Computed values

SiBi4Te7 (P-3m1) (at 2 GPa) was studied in r2SCANh, where its computed smallest direct gap equals 0.861 eV.
Within GW (G₀W₀@r2SCAN), Sc2In3Al2N7 (I4mm) is found to have a computed smallest direct gap of 1.723 eV.
Within DFT (LDA), MgCN2 (R-3m) (-1% biaxial strain in the (11-20) plane) is found to have a computed smallest direct gap of 4.435 eV.
Within DFT-PBEsol, Mg3Nb2O8 (C2/m) (-1% uniaxial strain along [100]) is found to have a computed smallest direct gap of 4.468 eV.
ordered Mg0.5Hg0.5GeP2 (I-4) was studied in DFT-HSE06, where its computed smallest direct gap equals 1.835 eV and its hole mass (harmonic mean over directions) equals 0.287 m_e.
When unstrained PbSnO3 (Fd-3m) is measured, the band gap is 2.8 eV (powder, UV-vis diffuse reflectance). Within DFT-HSE06, PbSnO3 (Pm-3m) (on the lattice of PbTiO3) is found to have a computed smallest direct gap of 4.041 eV.
In experiments on unstrained SiO2 (P42/mnm), the optical gap is 8.75 eV (single crystal, 290 K, optical absorption threshold). Within DSH, orthorhombic tridymite (SiO2) (C222_1) (+2.4% biaxial strain in the (010) plane, other dimensions held) is found to have a computed smallest direct gap of 10.62 eV.
Within HISS, C4H4N8 (P2_1/c) (at 6 GPa) is found to have a computed smallest direct gap of 3.504 eV.